Calculated properties

At the DFT (r2SCAN) level, rhombohedral GeSb2Se4 in R-3m shows a magnetic moment per atom of 0.00 Bohr magnetons per atom.
According to r2SCAN+rVV10, PrTeBr in P4/nmm has a heat of formation of -1.92 eV/atom.
According to DFT-PBEsol, SrCuSi in P-6m2 has an Allen–Dynes logarithmic average frequency of 16.4 meV, a London magnetic penetration depth of the defect-free crystal of 47 nm, a superconducting coherence length in the clean limit of 2837 nm and a product λ⟨ω²⟩ of EPC constant and mean square phonon frequency of 168 meV².
According to hybrid DFT (HSE06), rhombohedral LiMgH3 (lithium magnesium hydride) in R3 has a theoretical smallest direct band-gap energy E_g,dir of 5.31 eV.
At the DFT (r2SCAN) level, A15 Mo3Pt in Pm-3n shows a volume per atom of 15.5 Å³ per atom. When it is measured, the volume is 15.50 Å³/atom (diffraction).
At the DFT (r2SCAN) level, trigonal SrInAsO in P3m1 shows a volume per atom of 23.2 Å³ per atom.
According to DFT-PBE, cubic Li2MgPt intermetallic in F-43m has a magnetic moment per atom of 0.00 Bohr magnetons per atom.
At the optB86b-vdW level, orthorhombic Li18Cu5Cl15 (lithium copper chloride) in Amm2 shows a volume per atom of 16.1 Å³ per atom.
According to r2SCAN, from the optical spectrum, monoclinic TaSeS in P21/m has a free-carrier plasma frequency ω_p of 3.89 eV.
At the DFT (r2SCAN) level, hexagonal BaF2 (barium fluoride) in P-62m shows a d_h of 0.0 pC/N, a maximum shear piezoelectric coefficient of 20.6 pC/N and a largest squared coupling factor of the thickness-shear mode of 10.5 %.
According to DFT (r2SCAN), ErSc3O6 in I212121 has a heat of formation of -3.88 eV/atom.
At the hybrid DFT (HSE06) level, LaMgGeH in P-6m2 shows a heat of formation of -0.74 eV/atom.